Calculated properties

formula; space group; case; method; calculated band gap [eV]; measured
(11-20) anti-CdI2-type Ag2F surface; -; 4.4 Å thick; r²SCAN; 0.00; bulk Ag2F (hexagonal, P-3m1): band gap = 0 eV (a metal, no gap)
YScPb; I4/mmm; -; PBE; 0.00; -
orthorhombic GeS; Pnma; sheet, 2 layers; LDA; 1.21; GeS (Pnma): band gap = 1.6 eV (nanostructure, 60 layers, absorption edge)
In2GaAs2Sb; Imm2; (010) surface, 6.5 Å film; SCAN; 0.43; -
ordered In0.5Ga0.5AuS3; P1; -; PBEsol; 1.18; -
ilmenite NaSbO3; R-3; -; HSE06@PBE; 4.68; band gap = 3.6 eV (ilmenite)
ordered Hf0.5Ti0.5O2; I-4m2; -; revPBE; 2.34; Hf0.5Ti0.5O2 (orthorhombic, Pbcn): optical gap = 3.42 eV (film, as deposited, indirect allowed transition, XPS Hf:Ti 0.48:0.52, optical absorption)
(110) MgWO4 surface; I41/amd; 7.1 Å thick; PBE0@PBE; 6.28; bulk MgWO4 (P2/c): band gap = 4.95 eV (77 K, excitation threshold of thermally stimulated luminescence)